| compound | space group | system | method | volume per atom [A^3/atom] | measured |
|---|---|---|---|---|---|
| trigonal Se | P3$_{1}$21 | +0.8% biaxial strain in the (11-20) plane | MACE-MPA-0+D3(BJ) (machine-learned potential) | 28.9 | unstrained Se (P3121): volume 26.10 Å³/atom (diffraction) |
| MgRh$_{2}$Si | Fm$\bar{3}$m | - | HSE06 | 13.1 | - |
| Pb$_{2}$CdSnTe$_{4}$ | R3m | +2% uniaxial strain along [0001] | r2SCAN | 32.8 | - |
| Ti$_{2}$BiSb$_{3}$ | Fmm2 | - | HISS | 21.6 | - |
| cubic perovskite BaNbO$_{3}$ | - | - | TM | 13.8 | volume 13.18 Å³/atom (diffraction) |
| monoclinic HfO$_{2}$ | - | at 4 GPa | PBEsol | 11.2 | HfO2 (P21/c) at ambient pressure: volume 11.53 Å³/atom (diffraction) |
| RbCu$_{4}$S$_{3}$ | P4/mmm | - | r2SCAN | 18.0 | - |
| Rb$_{2}$ZrCl$_{2}$I$_{4}$ | C2/m | +1% biaxial strain in the (001) plane | r2SCAN | 39.4 | - |